| compound | symmetry | case | theory | remark | atomic volume [A^3/atom] | lab value |
|---|---|---|---|---|---|---|
| Ti2WC2 | Cm | - | optB88-vdW | - | 11.7 | - |
| In3Sn | Pm-3m, no. 221 | - | WC | - | 25.9 | - |
| Mo2N | P-31m, no. 162 | - | PET-MAD-S 1.6 (machine-learned potential) | - | 12.1 | Mo2N (I41/amd): volume = 11.76 Å³/atom (diffraction) |
| K4OBrI | I4mm | - | PBEsol | - | 32.5 | - |
| Cs2AuBr | Fm-3m, no. 225 | - | PET-MAD-S 1.6 (machine-learned potential) | - | 40.0 | - |
| CdPt5P | P4/mmm, no. 123 | - | HSE06 | - | 15.6 | - |
| NbCu3 | P4/nmm, no. 129 | - | r2SCAN+SOC | - | 13.2 | - |
| NbGeAs | P4/nmm, no. 129 | - | PBEsol | - | 16.6 | - |
| HfZrSnC | P-6m2, no. 187 | - | PBEsol | - | 17.3 | - |
| V5Ir | Cmmm | - | r2SCAN+SOC | - | 13.2 | - |
| Pb2MgSn3Se6 | C2/m, no. 12 | - | MACE-MPA-0 (machine-learned potential) | - | 27.9 | - |
| SrSnO3 | Cmcm, no. 63 | under uniaxial strain of +0.8% in the [100] direction | CHGNet 0.3.0+D3(BJ) (machine-learned potential) | - | 13.5 | unstrained SrSnO3 (Pnma): volume = 13.07 Å³/atom (diffraction) |
| LaAuGe | P-6m2, no. 187 | - | r2SCAN | - | 24.1 | LaAuGe (P63mc): volume = 23.45 Å³/atom (diffraction) |
| ScIn2GaN4 | C2/m | - | PET-MAD-S 1.6 (machine-learned potential) | - | 11.5 | - |
| HfCdGa2 | P4/mmm, no. 123 | - | PBEsol | - | 17.6 | - |
| Ca6SeTe2S3 | C2, no. 5 | - | r2SCAN | - | 26.7 | - |
| AgInGeSe4 | I-4, no. 82 | - | MACE-MPA-0 (machine-learned potential) | - | 27.6 | - |
| CaIrCoSi2 | I-4m2 | - | LAK | - | 16.0 | - |
| Ti4MoCo3 | P4/mmm | - | rVV10 | - | 14.0 | - |
| HfAg2 | P6/mmm, no. 191 | - | HSE06 | - | 18.6 | - |
| In4Se3 | R-3m | - | vdW-DF3-opt1 | - | 25.8 | - |
| CsKRb2Li4Te4 | I4mm, no. 107 | - | MACE-MPA-0 (machine-learned potential) | - | 33.2 | - |
| Ge3Si7 | R3m | - | AM05 | - | 20.9 | - |
| Fr2CuAgTiS4 | C222, no. 21 | under uniaxial strain of +2% in the [010] direction | SCAN+rVV10 | - | 26.9 | - |
| SnPb3F4Br4 | Cm, no. 8 | under uniaxial strain of -0.8% in the [010] direction | optB88-vdW | doubtful: the cells may differ in a second way, such as a distortion that only some of them made, so their differences needn't come from the stated change | 28.0 | - |
| FeGaSn | F-43m, no. 216 | - | PBEsol | not the ground state; doubtful | 16.9 | - |
| HCdOF | Pnma | - | PBEsol | - | 11.9 | - |
| MgHfIrAl | F-43m, no. 216 | - | LDA | - | 15.7 | - |
| MgInGaO4 | R3m, no. 160 | (0001)-plane biaxial strain: -1% | r2SCAN | - | 11.5 | - |
| PrMn2SiGe | Cmcm, no. 63 | - | MACE-MPA-0 (machine-learned potential) | - | 17.6 | - |
| CaHgAsCl | R-3m | - | PET-OMAD-S+D3(BJ) (machine-learned potential) | - | 23.0 | - |
| InAlGa2P4 | Amm2 | - | PBEsol | - | 21.5 | - |